DFT results

- Na2AgMnCl6 in No. 14: r²SCAN+U V/N 22.3 Å^3/atom
- RbCdZrF7 in Cmcm: PBE0 V/N 16.4 Å^3/atom
- NiBe2B2 in No. 58: GGA-PBE V/N 8.2 Å^3/atom
- Cu4CrBr6Cl in F-43m: r²SCAN+U V/N 26.6 Å^3/atom
- orthorhombic perovskite ScVO3: GGA-PBE V/N 10.3 Å^3/atom
- Ga4VO8 in No. 12: r²SCAN+U V/N 11.0 Å^3/atom
- Li7V2O2Cl9 in No. 2: r²SCAN+U+rVV10 V/N 16.6 Å^3/atom
- Na2Se in P-62m: r²SCAN+rVV10 V/N 23.3 Å^3/atom; vs experiment: Na2Se (Fm-3m): volume = 26.31 Å³/atom (diffraction)
- RbTl2SbF6 in No. 8: r²SCAN+rVV10 V/N 19.8 Å^3/atom
- RbRa2Br5 in No. 140: r²SCAN+rVV10 V/N 36.8 Å^3/atom
- FeCoAs2 in No. 11: r²SCAN V/N 13.5 Å^3/atom
- TlSn2IrS6 in No. 193: GGA-PBE V/N 28.5 Å^3/atom
- Hf5NiSb3 in P63/mcm: r²SCAN V/N 19.9 Å^3/atom
- CsUTaS6 in No. 67: r²SCAN V/N 38.5 Å^3/atom
- LaCu2Ge2 in No. 139: r²SCAN V/N 18.1 Å^3/atom
- Fe3Rh in No. 123: r²SCAN V/N 12.6 Å^3/atom
- YGe3 in No. 63: GGA-PBE V/N 20.9 Å^3/atom
- RbLuSe2 in No. 166: GGA-PBE V/N 30.0 Å^3/atom; vs experiment: volume = 29.06 Å³/atom (153 K, diffraction)
- KNbWO6 in No. 31: GGA-PBEsol V/N 13.4 Å^3/atom
- NbV2B2 in No. 127: r²SCAN V/N 10.8 Å^3/atom
- Li6PdBr8 in No. 225: r²SCAN+rVV10 V/N 21.4 Å^3/atom
- Ba3I5Cl in P2/m: GGA-PBE V/N 67.0 Å^3/atom
- Mg2OTe in No. 33: GGA-PBE V/N 20.2 Å^3/atom
- RuPS in No. 14: GGA-PBE V/N 15.4 Å^3/atom
- PdCrCl6 in No. 13: r²SCAN+U V/N 24.2 Å^3/atom
- Pt8Pb in No. 139: r²SCAN V/N 16.1 Å^3/atom
- Ni3IrO6 in No. 148: r²SCAN+U V/N 10.3 Å^3/atom
- RbXeF7 in No. 8: r²SCAN V/N 16.8 Å^3/atom
- HfFeCo4Sn2 in R-3m: r²SCAN V/N 14.2 Å^3/atom
- LiSr2ReO6 in No. 14: r²SCAN V/N 12.2 Å^3/atom
- ZnMn2O3 in No. 36: r²SCAN V/N 12.6 Å^3/atom
- NaBi3O4Cl2 in No. 38: r²SCAN V/N 18.5 Å^3/atom